DFT results

Q: What does PW91 give for a nanosheet of zirconium ditelluride (space group P-3m1) (1 layer)?
A: The work function is 4.79 eV.

Task: estimate the HSE06@PBE result for a nanosheet of orthorhombic germanium monosulfide (space group Pnma) (1 layer).
Answer: ionization potential 5.41 eV
Experiment gives GeS (orthorhombic layered, Pnma) an ionisation energy of 5.74 eV (XPS).

Q: What does PBE give for a substitutional phosphorus impurity at the sulfur site (next to 3 Cd and 1 Hg) in CdHgS2 (space group R3m) (1 in 14) (remark: doubtful)?
A: The net spin moment of the cell is 0.235 μB and the largest spin moment on one atom is 0.037 μB.

Q: What does SevenNet-0 (machine-learned potential) give for SnSi (space group F-43m)?
A: The volume is 27.7 Å³ per atom.

Task: estimate the HSEsol result for the GeO4Ti (100) surface (space group Pmn21) (5.8 Å film).
Answer: calculated smallest direct gap 4.589 eV

Task: estimate the MACE-MPA-0+D3(BJ) (machine-learned potential) result for CaMgO4 (space group P21/c).
Answer: shear modulus (Hill average) 40.91 GPa and Young's modulus (Hill average) 109.7 GPa

Q: What does MEAM (force field) give for Cu6Ni (space group C2/m)?
A: The volume is 11.7 Å³ per atom.

Q: What does PBE give for the (110) surface of Si2N2O (space group Cmc21) (4.7 Å film)?
A: The electron affinity is 3.47 eV.

Task: estimate the HSE06 result for InGaSSe (space group P-6m2).
Answer: calculated band gap 1.48 eV

Task: estimate the PBEsol result for a nanosheet of molybdenum ditelluride (remark: doubtful).
Answer: lattice constant a 3.394 Å

Q: What does r2SCAN give for a substitutional aluminum impurity at the zinc site (next to 4 Te) in STeZn2 (space group P3m1) (25% Al)?
A: The calculated widest gap near the Fermi level is 0.713 eV and the calculated gap between filled and empty levels is 0.000 eV.
Experimentally, undoped ZnS0.5Te0.5 (alloy) has a band gap of 2.36 eV.

Task: estimate the HSE06@PBE result for the (001) surface of monoclinic HfO2 (space group P21/c) (5.3 Å film).
Answer: calculated band gap 6.05 eV
Measurements on bulk HfO2 (P21/c) find a band gap of 5.9 eV.

Q: What does r2SCAN give for a substitutional nitrogen impurity at the oxygen site (site 2 of 6) in CuO2Zn (space group P3m1) (1 in 18)?
A: The lattice constant a is 3.205 Å, the lattice constant c is 15.49 Å, the mean distance from the doped site to its 4 nearest neighbours is 1.920 Å and the change in volume per atom is -0.274 %.

Task: estimate the r2SCAN result for a neutral Ge vacancy (site 1 of 2) in Ge5SiN8 (space group I-4) (28-atom cell) (remark: doubtful).
Answer: largest spin moment on one atom 0.567 μB

Task: estimate the PBEsol+D3 result for a neutral arsenic monovacancy (next to 4 Al) in Al2As3Ga (space group P3m1) (24-atom cell) (remark: doubtful: the moment doesn't fit the electron count, so bands are partly filled on this k-mesh).
Answer: net spin moment of the cell 0.778 μB and largest spin moment on one atom 0.148 μB

Task: estimate the PBEsol result for Cl substituting for O (3-fold site) in SrSnO3 (space group Imma) (1 in 24) (remark: doubtful: it includes the strain energy of another functional's geometry).
Answer: substitution energy 3.20 eV

Task: estimate the r2SCAN result for In3O6Sc (space group R3).
Answer: calculated widest gap near the Fermi level 2.945 eV and calculated gap between filled and empty levels 2.945 eV

Task: estimate the LDA result for C49 titanium disilicide (space group Cmcm).
Answer: density of states within about 0.4 eV of the Fermi level 0.272 states/eV per atom

Q: What does PET-MAD-S 1.6+D3(BJ) (machine-learned potential) give for 3C-SiC (space group F-43m)?
A: The volume is 10.2 Å³ per atom.
Experiment gives SiC (F-43m) a volume of 10.35 Å³/atom (diffraction).

Task: estimate the PBE result for a substitutional platinum impurity at the rhodium site in ThCr2Si2-type As2BaRh2 (space group I4/mmm) (25% Pt).
Answer: density of states within about 0.4 eV of the Fermi level 0.779 states/eV per atom

Task: estimate the r2SCAN+rVV10 result for the δ-NbNi3 (100) surface (4.2 Å film).
Answer: calculated band gap 0.00 eV

Task: estimate the PBEsol result for the wurtzite zinc oxide (10-10) surface (8.4 Å film).
Answer: electron affinity 4.87 eV
In experiments on it, the electron affinity is 4.6 eV ((10-10) face).

Task: estimate the r2SCAN result for a neutral gallium monovacancy (site 1 of 2) in As5Ga2In3 (space group Cm) (40-atom cell, from the pure elements) (remark: doubtful).
Answer: defect formation energy 3.49 eV

Task: estimate the PBEsol result for the (11-20) surface of BaSi2 (space group P6/mmm) (12.3 Å film).
Answer: surface energy 0.49 J/m²

Q: What does SevenNet-l3i5 (machine-learned potential) give for SiGe (space group I-4m2)?
A: The energy of formation is 0.01 eV per atom.

Task: estimate the r2SCAN result for a neutral zirconium antisite on the hafnium site in CHf2N2Zr (space group P-3m1) (24-atom cell).
Answer: mean outward shift of the defect site's first shell of neighbours 0.025 Å and largest shift of a host atom 0.034 Å

Task: estimate the SevenNet-0 (machine-learned potential) result for a neutral Ge-on-Si antisite (next to 2 Ge and 2 Sn) in SnGeSi4 (space group P21) (24-atom cell, from the pure elements).
Answer: defect formation energy -0.09 eV

Task: estimate the r2SCAN result for a neutral vacancy (site 2 of 2) in 4H-germanium (32-atom cell).
Answer: mean outward shift of the defect site's first shell of neighbours -0.150 Å and largest shift of a host atom 0.342 Å

Q: What does PBE give for the orthorhombic lanthanum indate (001) surface (space group Pnma) (8.7 Å film)?
A: The electron affinity is 3.54 eV.

Task: estimate the TPSS result for B2 CuY.
Answer: density of states within about 0.4 eV of the Fermi level 0.752 states/eV per atom

Q: What does r2SCAN+D3(BJ) give for a nanosheet of alpha-mercuric iodide (space group P42/nmc) (5 layers)?
A: The cleavage energy is 0.21 J/m².

Task: estimate the LDA result for a neutral Nb vacancy in HfNbC2 (space group Pmmn) (32-atom cell, from the pure elements) (remark: doubtful: it includes the strain energy of another functional's geometry).
Answer: defect formation energy 6.98 eV